Calculated properties

As measured, MoB2 (P6/mmm) has a volume of 8.14 Å³/atom (diffraction). MoB2 in P6_3/mmc, hexagonal was studied in DFT-PBE, where its mean atomic volume equals 9.2 Å3/atom.
SiC7 in P-43m, cubic was studied in DFT-PBE, where its mean atomic volume equals 6.9 Å3/atom.
In experiments on unstrained BaTiO3 (Amm2), the volume is 12.85 Å³/atom (diffraction). Within DFT-PBEsol, orthorhombic BaTiO3 (+0.75% strain applied along the [001] axis) is found to have a mean atomic volume of 12.9 Å3/atom.
Within DFT (LDA), RuPtNi2Ge4 in Pm, monoclinic (-0.75% (010) biaxial strain) is found to have a mean atomic volume of 13.9 Å3/atom.
Measurements on InSb (F-43m) find a volume of 33.98 Å³/atom (diffraction). InSb in P4/mmm, tetragonal was studied in DFT-PBE, where its mean atomic volume equals 29.6 Å3/atom.
Within DFT-PBE, MoPdGe2 in P2_1, monoclinic is found to have a mean atomic volume of 16.0 Å3/atom.
ordered Sn0.5Ge0.25Si0.25 in P-4m2, tetragonal was studied in r2SCAN+SOC, where its mean atomic volume equals 28.0 Å3/atom.
In the lab, Ge (Fd-3m) shows a volume of 22.63 Å³/atom (298 K, diffraction). diamond-cubic Ge was studied in MS2, where its mean atomic volume equals 22.8 Å3/atom.
When NiSi (Pnma) is measured, the volume is 12.09 Å³/atom (diffraction). Within MACE-MPA-0 (machine-learned potential), B20 NiSi in P2_13, cubic is found to have a mean atomic volume of 11.2 Å3/atom.
Ga5Al2PAs6 in R3m, rhombohedral was studied in SevenNet-0 (machine-learned potential), where its mean atomic volume equals 23.2 Å3/atom.
Within DFT-PBEsol, W2TiMoO8 in Cm, monoclinic is found to have a mean atomic volume of 10.8 Å3/atom.
Within DFT-PBE, HfTa3C4 in Pm-3m is found to have a mean atomic volume of 11.5 Å3/atom.